compound; space group; system; method; remark; electron affinity χ calculated with DD-RSH-CAM [eV]; DD-RSH-CAM ionization potential of the most stable surface [eV]; lab value
orthorhombic barium disilicide (001) surface; #62; -; DD-RSH-CAM, as a correction to r2SCAN; about 1.1 eV more on a face of like energy; 1.96; 3.22; BaSi2 (Pnma): electron affinity = 3.2 eV (film)
BeCdSi2P4 (100) surface; #82; -; DD-RSH-CAM, as a correction to r2SCAN; -; 3.72; 5.80; -
In3O3N (11-23) surface; #166; -; DD-RSH-CAM, as a correction to r2SCAN; about 0.3 eV less on a face of like energy; 4.68; 6.65; -
rock-salt calcium selenide (100) surface; #225; -; DD-RSH-CAM, as a correction to r2SCAN+rVV10; -; 1.90; 5.50; CaSe (Fm-3m): electron affinity = 2.32 eV (temperature dependence of conductivity and thermionic emission)
SrAlSiN3 (100) surface; #4; -; DD-RSH-CAM, as a correction to r2SCAN; -; -1.07; 4.40; -
malayaite (CaSnSiO5); -; (100) slab; DD-RSH-CAM, as a correction to r2SCAN; -; 1.94; 9.23; -
ordered In0.5Al0.5Sb (100) surface; #115; -; DD-RSH-CAM, as a correction to r2SCAN; -; 3.70; 4.98; -
In2SiS3 (010) surface; #2; -; DD-RSH-CAM, as a correction to r2SCAN+rVV10; -; 3.01; 5.03; -
GaAl2N3 (101) surface; #8; -; DD-RSH-CAM, as a correction to r2SCAN; -; 1.61; 7.06; -
Al2SiTe (110) surface; #122; -; DD-RSH-CAM, as a correction to r2SCAN; -; 3.67; 5.33; -
zinc-blende aluminum antimonide (110) surface; -; -; DD-RSH-CAM, as a correction to r2SCAN; -; 3.40; 5.21; electron affinity = 3.65 eV (single crystal, (110) face, photoelectric threshold minus gap), ionisation energy = 5.22 eV ((110) face)
SbSiTe3 (0001) surface; #148; -; DD-RSH-CAM, as a correction to r2SCAN+rVV10; -; 3.93; 4.64; -